DFT (r2SCAN) predicts that a (11-20)-oriented surface of ScTiMn4 (R3m) has a surface energy of 1.7 J m-2.

DFT (r2SCAN) gives Ca2MgO3 (Cmc2_1) a ΔEf of -3.1 eV atom⁻¹.

DFT (r2SCAN) predicts that Ca9Nb7O24 (P-1) has a ΔEf of -3.1 eV atom⁻¹.

DFT (r2SCAN) predicts that ZnScNb2N5 (P2/m) has a mean atomic volume of 13 Å³ per atom.

As measured, CaTi2O4 (Cmcm) has a volume of 10.87 Å³/atom (diffraction). r2SCAN+U predicts that CaTi2O4 (Pnma) has a mean atomic volume of 11 Å³ per atom.

DD-r2SCANH gives AlPO4 (P4_2/mnm) a DD-r2SCANH minimum direct gap minus fundamental gap of 0.00 eV.

DFT (r2SCAN) gives La2PtO5 (P2_1/c) a mass density of 8.49 g/cm3, an energy relative to competing phases of 14 meV/atom and a cohesive energy per atom of 6.07 eV atom⁻¹.

DFT (r2SCAN) gives BeAlBO4 (Cmcm) a bulk modulus B0 of 259 GPa.

DFT (r2SCAN) gives ScZr8Co9Ni3Sn9 (P31m) a mass density of 8.03 g/cm3, a cohesive energy per atom of 5.02 eV atom⁻¹ and a density of states at the Fermi energy of 0.481 per eV per atom.

r2SCAN+U+rVV10 gives VSeF2 (P2_1/c) a mass density of 4.12 g/cm3 and an energy relative to competing phases of 118 meV/atom.

r2SCAN+rVV10 gives AgAuRu2Se5 (Pc) a ΔEf of -0.3 eV atom⁻¹.

DFT (r2SCAN) predicts that SrInAlO4 (Cmcm) has a magnetic moment per atom of 0.0 μB/atom.